ordered Ga1.5Al0.5O3 (Cm, No. 8), uniaxially strained by +0.75% along [001]; HSE06@PBE; calculated bandgap energy: 4.15 eV; vs experiment: Ga1.5Al0.5O3 (alloy, monoclinic beta, C2/m): band gap 5.15 eV (film, XPS energy loss onset)